With HSE06 hybrid DFT, we obtain for LuAsO₄ (#125) a calculated Eg^dir of 5.469 eV.
Calculations on GaInSSe (#160) with vdW-DF3-opt1 yield a CBM effective mass of 0.11 m_0.
With r2SCAN meta-GGA, we obtain for Mg3CdO2S2 (C2) (on the lattice of Mg3ZnO2S2) a lowest zone-centre optic mode frequency (negative when imaginary) of 85.75 1/cm, an average high-frequency dielectric constant of 4.088 and a direction-averaged n(0) of 2.022.
Calculations on Bi₂CdCa₂ (#36) (using the Sr₂CdBi₂ cell parameters) with HSE12s yield a calculated band-gap energy of 0.4 eV.
With DD-RSH-CAM, we obtain for t-VLaO₄ a calculated band-gap energy of 6.4 eV. When VLaO4 (monoclinic monazite, P21/c) is measured, the band gap is 3.5 eV (powder).
With HSE06 hybrid DFT, we obtain for VCs₂I₃F (#71) (ε_[010] = +1%, uniaxial) (remark: without LO-TO splitting) a highest optical phonon frequency at Γ of 245 1/cm.
With MACE-MPA-0 (machine-learned potential), we obtain for Ga₂In₂BSb₅ (#119) (remark: without LO-TO splitting) a highest optical phonon frequency at Γ of 373 1/cm.
With HSE06 hybrid DFT, we obtain for Ga₅N₂PAs₂ (#160) (using the Al₅N₂PAs₂ cell parameters) a calculated band-gap energy of 0.0 eV.